{"formula": "monoclinic ordered Sn₀.₅Ge₀.₅O₂", "sg": "P2₁/c", "case": "+2% biaxial strain in the (001) plane", "xc": "MACE-MPA-0 (machine-learned potential)", "volume [Å³ per atom]": 11.4}
{"formula": "O3-type NaCrO₂", "case": "-3% uniaxial strain along [1-100], other dimensions held", "xc": "PBEsol", "remark": "not the ground state", "largest spin moment on one atom [μB]": 2.813, "energy relative to the unstrained cell [meV/atom]": 9.435, "uniaxial stress, positive in tension [GPa]": -9.800}
{"formula": "trigonal HfMo₂N₃", "sg": "P3̄m1", "xc": "RPBE", "remark": "doubtful: it includes the strain energy of another functional's geometry", "formation energy [eV per atom]": -0.46}
{"formula": "cubic perovskite BaTiO₃", "observed": "volume = 12.89 Å³/atom (diffraction)", "xc": "PBE", "volume [Å³ per atom]": 13.2}
{"formula": "Ta2AsP", "sg": "Imm2", "case": "-2.25% biaxial strain in the (001) plane, other dimensions held", "xc": "PET-MAD-S 1.6 (machine-learned potential)", "energy relative to the unstrained cell [meV/atom]": 23.68, "mean in-plane stress, positive in tension [GPa]": -10.80}
{"formula": "tetragonal RhPtGa₂", "sg": "P4/mmm", "xc": "MS2", "remark": "doubtful: it includes the strain energy of another functional's geometry", "formation energy [eV per atom]": -0.63}
{"formula": "trigonal Au₂SrSnO₄", "sg": "P3̄m1", "xc": "WC", "volume [Å³ per atom]": 17.3}
{"formula": "Al4PAs2Sb", "sg": "R3m", "xc": "vdW-DF-cx", "formation energy [eV per atom]": -0.39}